Rb$_{2}$SeCl$_{4}$IBr [I4mm] / PET-OMat-S (machine-learned potential) / average volume per atom 34.2 Å³/atom
La$_{2}$PtSi$_{3}$ [Imm2] / DFT-r2SCAN / theoretical energy gap 0.00 eV
CaAgAl$_{6}$ [P4/mmm] / DFT-PBEsol / average volume per atom 19.7 Å³/atom
SrO [Pm-3m] / rigid-ion Morse (force field) / average volume per atom 14.9 Å³/atom [experiment: SrO (Fm-3m): volume 17.01 Å³/atom (diffraction)]
ScInN$_{2}$ [P4/nmm] / DFT-PBEsol / minimum optical phonon frequency ω$_{min}$ at the Γ point (imaginary modes negative) 114.9 1/cm
SrAu$_{2}$Al [R-3m] / DFT-r2SCAN / intrinsic resistivity at 300 K 11.7 μΩ-cm
SrLaAg$_{2}$Ga$_{2}$ [P-3m1], [11-20] axis strained uniaxially by -1.2% / vdW-DF-C09 (remark: doubtful: it relaxed to a cell whose proportions differ from the given one's by over 8%) / average volume per atom 24.0 Å³/atom
La$_{2}$Se$_{3}$ [C2/m] / DFT-PBEsol / G$_{H}$ 19.26 GPa / modulus of elasticity (Hill average) 48.96 GPa / Poisson's ratio (Voigt–Reuss–Hill average) 0.271 / polycrystalline P-wave velocity 3.472 km s⁻¹ / shear sound speed (polycrystalline) 1.945 km s⁻¹
Sc2S [P-3m1], on the lattice of Sc2Se / DFT-r2SCAN / phonon-induced electrical resistivity parallel to the basal plane at 300 K 70.51 μΩ-cm / c-axis ρ$_{e}$-ph at 300 K 59.45 μΩ-cm / electron-phonon mass enhancement parameter λ 0.523 / conduction-electron mean free path at 300 K 2.513 nm
cooperite (PtS), [100] axis strained uniaxially by -1% / DFT-r2SCAN / unit-cell edge length c 6.134 Å / theoretical density 10.16 g/cc / mean distance to the closest neighbouring atom 2.318 Å / minimum first-shell distance around Pt 2.316 Å / longest Pt bond length in the first coordination shell 2.322 Å / mean strain normal to the load axis 0.214 % [experiment: unstrained PtS (P42/mmc): density 10.1 g/cm³; unstrained PtS (tetragonal, B17, P42/mmc): a = 3.469, c = 6.109 Å]
trigonal BaSi2 [P-3m1], -0.75% biaxial strain in the (10-10) plane / DFT-r2SCAN (remark: without LO-TO splitting) / maximum zone-center phonon frequency (no LO-TO splitting) 409 1/cm [experiment: BaSi2 (orthorhombic, Pnma): highest zone-centre phonon 486 cm⁻¹ (film, Raman microscopy)]
FrRbSeS3 [Cm] / DFT-r2SCAN (remark: doubtful: it relaxed to a cell whose proportions differ from the given one's by over 8%) / theoretical energy gap 0.00 eV
Sn$_{2}$CN$_{4}$ [Aea2] / r²SCAN+D3(BJ) / relative permittivity ε$_{r}$ (electronic contribution, averaged over directions) 4.050 / n$_{∞}$ (orientational average) 2.012
PtSSe [Pmn2$_{1}$] / optB86b-vdW / theoretical energy gap 0.46 eV
CaZnGa$_{2}$Al [I-4m2] / BLYP / D(E) averaged from about 0.2 eV below to about 0.2 eV above E$_{F}$ 0.236 states/eV per atom
GaAl$_{3}$AsSb$_{3}$ [Amm2] / DFT-PBEsol / incompressibility 56 GPa
omega-phase Nb, uniaxial [1-100] strain of +3%, laterally clamped / EAM (force field) (remark: without LO-TO splitting) / maximum zone-center phonon frequency (no LO-TO splitting) 125 1/cm
Mg$_{2}$BiSbO$_{6}$ [R-3] / DFT-r2SCAN / E$_{form}$ -2.05 eV per atom
Cu$_{2}$AgZn [P4/mmm] / PET-OMat-S (machine-learned potential) / minimum optical phonon frequency ω$_{min}$ at the Γ point (imaginary modes negative) 104.1 1/cm
MgCdSi$_{2}$As$_{4}$ [I-4] / PET-MAD-S 1.6+D3(BJ) (machine-learned potential) (remark: without LO-TO splitting) / maximum zone-center phonon frequency (no LO-TO splitting) 392 1/cm
SrMgInAl$_{2}$ [Imm2] / DFT-r2SCAN / D(E) averaged from about 0.2 eV below to about 0.2 eV above E$_{F}$ 0.245 states/eV per atom / direction-averaged Drude plasma frequency 4.188 eV / orientation-averaged ρλ product 24.12 10⁻¹⁶ Ω m²
NbTi$_{2}$CN$_{2}$ [Amm2] / DFT (LDA) (remark: doubtful: it includes the strain energy of another functional's geometry) / E$_{form}$ -1.32 eV per atom
TiMoS$_{3}$Se [P3m1], uniaxial [11-20] strain of +2.25%, laterally clamped / DFT (LDA) / D(E) averaged from about 0.2 eV below to about 0.2 eV above E$_{F}$ 0.402 states/eV per atom
Na$_{2}$SrSiO$_{4}$ [I-42m] / DFT-PBEsol / ε$_{s}$ 19.8